| crystal | space group | theory | E_form [eV/atom] | measured |
|---|---|---|---|---|
| Si₂Te | Cmcm | rev-vdW-DF2 | 0.0 | - |
| BiScO3 | R3c | r2SCAN+rVV10 | -2.6 | - |
| ABW-type RbAlSiO₄ | - | r2SCAN+rVV10 | -3.1 | - |
| Eu2SiS4 | P21/m | DFT-r2SCAN | -1.8 | - |
| LiNbO3-type ZnSnO₃ | - | HSEsol | -1.7 | - |
| Sc₄CoAl | F4̄3m | revTPSS | -0.3 | - |
| HfS | P4/nmm | DFT-r2SCAN | -1.5 | - |
| Co₂Al₉ | P2₁/c | DFT-r2SCAN | -0.3 | formation enthalpy = -79.2 kcal/mol (298 K) |
| LaCF | C2/m | rev-vdW-DF2 | -2.1 | - |
| La2Rh | R-3m | DFT-r2SCAN | -0.6 | - |
| wurtzite ZnO | P63mc | HSEsol | -1.6 | formation enthalpy = -350.5 kJ/mol (hexagonal, 298 K) |
| Ba₂Si | Pnma | DFT-HSE06 | -0.4 | formation enthalpy = -107 kJ/mol (powder, Knudsen effusion vapour pressures) |
| Nb₃Mo₃SnGe | R3 | DFT-r2SCAN | -0.2 | - |
| Nd₂Rh₄Sn₃ | Cmce | DFT-r2SCAN | -0.8 | - |
| ZnSiAsP | I2₁2₁2₁ | DFT-r2SCAN | -0.3 | - |
| CuMg₂InSe₄ | Cm | DFT-HSE06 | -1.0 | - |
| base-centered orthorhombic (BCO) TiNi | - | DFT-r2SCAN | -0.4 | TiNi (phase not stated): formation enthalpy = -15.9 kcal/mol (298 K) |
| Hg7Sn | P-6m2 | r2SCAN+rVV10 | 0.0 | - |
| Cu₃AsSe₄ | Pmn2₁ | r2SCAN+rVV10 | -0.2 | Cu3AsSe4 (I-42m): formation enthalpy = -157.2 kJ/mol (298 K, EMF) |
| YNi₂B₂C | I4/mmm | DFT-PBEsol | -0.6 | - |
| ordered Hf₀.₂₅Ti₀.₇₅B₂ | P6/mmm | DFT-r2SCAN | -1.1 | - |
| CuPN2 | I-42d | DFT-HSE06 | -0.3 | - |
| ordered Hf₀.₂₅Zr₀.₇₅N | P3̄m1 | revTPSS | -1.9 | - |
| AgInS₂ | Pna2₁ | DFT-r2SCAN | -0.6 | - |